Calculated properties

Crystal & Space group & Case & Method & Result & experimental value \\
\hline
Ta$_3$WCo$_2$ intermetallic & Fmm2 & (001)-plane biaxial strain: +0.75% & DFT-PBEsol & lowest optical phonon at the zone centre (negative if imaginary) 88.39 cm⁻¹ & - \\
TaNa$_3$SSe$_3$ & R3m & - & DFT-PBEsol & mean electron effective mass 2.13 m_e & - \\
CuZnBi intermetallic & Cmcm & - & DFT (LDA) & density of states within about 0.2 eV of the Fermi level 0.284 states/eV per atom & - \\
Rb$_2$SBr$_4$ & I4/mmm & - & DFT-HSE06 & lowest optical phonon at the zone centre (negative if imaginary) 29.95 cm⁻¹ & - \\
HgRa$_2$SeO$_6$ & Fm$\bar{3}$m & - & DFT-r2SCAN & formation energy -1.6 eV/atom & - \\
LaCu$_2$Pt$_3$ intermetallic & Cmmm & - & DFT-PBEsol & lowest optical phonon at the zone centre (negative if imaginary) 61.91 cm⁻¹; electron-phonon coupling constant λ 0.314; electrons' mean free path at 300 K 9.240 nm & - \\
AgTi$_4$ intermetallic & I4/mmm & under +1.5% shear between [100] and [001] & DFT-PBEsol & lowest optical phonon at the zone centre (negative if imaginary) 96.87 cm⁻¹ & - \\
HgSnSeTe & P$\bar{6}$m2 & - & r2SCAN+rVV10 & lattice constant a 4.913 Å; lattice constant c 13.43 Å; density 6.220 g/cm³; mean distance to the nearest neighbour 2.813 Å & - \\
lithium calcium cobalt hydride LiCaCoH$_6$ & F$\bar{4}$3m & +2% biaxial strain parallel to (110), zero out-of-plane strain & M11-L & computed band gap 3.9 eV & - \\
Nb$_3$Ir intermetallic & Pm$\bar{3}$n & (001)-plane biaxial strain: -0.5% & DFT-HSE06 & volume 17 Å³/atom & unstrained Nb3Ir (Pm-3n): volume = 16.89 Å³/atom (diffraction) \\
AgTeF$_6$ & Fm$\bar{3}$m & (111)-plane biaxial strain: +2.4% & DFT-PBEsol & density of states within about 0.2 eV of the Fermi level 0.165 states/eV per atom; energy relative to the unstrained cell 1.647 meV/atom; mean in-plane stress, positive in tension 0.572 GPa & - \\
ZnMgNa$_2$STe$_2$ & Cm & - & DFT-PBEsol & bulk modulus 24 GPa & - \\
magnesium selenide & P4$_2$/mnm & (100)-plane biaxial strain: +0.8% & GAM & volume 29 Å³/atom & - \\
Al3P2As & I-4m2 & +1% biaxial strain in the (110) plane, other dimensions held & DFT-PBEsol & mean distance to the nearest neighbour 2.405 Å; shortest distance from Al to its first shell of neighbours 2.395 Å; longest distance from Al to its first shell of neighbours 2.454 Å & - \\
YCu$_3$Al$_2$ intermetallic & Cmmm & - & DFT-r2SCAN & lattice constant a 5.240 Å; lattice constant b 8.743 Å; lattice constant c 4.103 Å; density 5.893 g/cm³; mean distance to the nearest neighbour 2.589 Å & - \\
Al$_2$B$_3$N$_5$ & I$\bar{4}$m2 & (100)-plane biaxial strain: +1% & mBJ & computed band gap 4.0 eV & - \\
MgLaNi2Ga2 & C2/m & - & DFT-PBEsol & density of states within about 0.4 eV of the Fermi level 0.646 states/eV per atom & - \\
ordered W$_{0.25}$Mo$_{0.75}$Se$_{1.75}$Te$_{0.25}$ & P3m1 & pressure: 4.5 GPa & SCAN+rVV10 & volume 20 Å³/atom & - \\
sodium zinc phosphide NaZnP & P$\bar{6}$m2 & - & DFT-PBEsol & volume 20 Å³/atom & - \\
Cu2Si & P-62m & - & MACE-MPA-0 (machine-learned potential) & lowest optical phonon at the zone centre (negative if imaginary) 78.74 cm⁻¹ & - \\
magnesium sodium tin telluride MgNa$_2$SnTe$_4$ & I$\bar{4}$ & at the lattice parameters of MgAg$_2$SnTe$_4$ & HISS+SOC & computed smallest direct gap 2.609 eV & - \\
O1-nickel dioxide & - & uniaxial [1$\bar{1}$00] strain of +1.5%, laterally clamped & HSE06+D3(BJ) & computed band gap 2.3 eV & - \\
PbRuTeO6 & P312 & -2% biaxial strain in the (0001) plane & DFT-HSE06 & computed band gap 1.7 eV & - \\
rhodium metal & P6$_3$/mmc & +2% biaxial strain parallel to (0001), zero out-of-plane strain & optB88-vdW & density of states within about 0.2 eV of the Fermi level 1.566 states/eV per atom; mean Fermi velocity 3.949 10⁵ m/s & - \\